Computed values

GGA-PBE predicts that a sheet of MoReS4 (+0.8% biaxial strain in its plane) has a D(E) averaged from about 0.2 eV below to about 0.2 eV above EF of 0.579 states/eV per atom, a strain energy of 1.306 meV per atom and a mean in-plane stress (σxx + σyy)/2 (negative in compression) of 0.626 N/m.
MS2 gives Y2Sc2GaN5 (R3m) a reciprocal of the direction-averaged inverse hole effective mass of 0.600 m₀.
r2SCAN0 predicts that ScGe2SbSe5 (P3m1) has a calculated energy band gap of 1.6 eV.
GGA-PBE predicts that the Mo-Al compound MoAl₃ (I4/mmm, No. 139) (-0.8% axial strain in the [110] direction) has an average volume per atom of 15 Å^3/atom. As measured, unstrained MoAl3 (Cm) has a volume of 15.11 Å³/atom (diffraction).
MACE-MPA-0 (machine-learned potential) predicts that Co3Te4 (Fd-3m) has a lowest ω_opt(Γ) (< 0 if imaginary) of 83.69 cm⁻¹.
PW91 predicts that W3Mo5N8 (Cm) has a D(E) averaged from about 0.4 eV below to about 0.4 eV above EF of 0.371 states/eV per atom.
PET-MAD-S 1.6 (machine-learned potential) gives SnGeO4 (Cmmm) (+1.5% uniaxial strain along [001]) (remark: without LO-TO splitting) a highest optical phonon frequency at Γ of 798 cm⁻¹.
GGA-PBEsol predicts that TiS (P63/mmc) has an average volume per atom of 14 Å^3/atom. Experiment gives it a volume of 15.18 Å³/atom (diffraction).
r2SCAN+SOC predicts that hafnium titanium nitride (HfTiN) (Cmmm, No. 65) has a D(E) averaged from about 0.2 eV below to about 0.2 eV above EF of 0.411 states/eV per atom.
GGA-PBEsol predicts that ordered SnS₁.₇₅Se₀.₂₅ (R3m, No. 160) (ε_biax = +1.2% in the (0001) plane) has a (0001) out-of-plane strain of -0.526 %.
GGA-PBEsol gives Y2SiWO8 (I-4) (+1.5% uniaxial strain along [001]) a calculated min. direct gap of 3.007 eV.
EAM (force field) gives B2 MgPd an average volume per atom of 18 Å^3/atom. Measurements on MgPd (Pm-3m) find a volume of 15.78 Å³/atom (diffraction).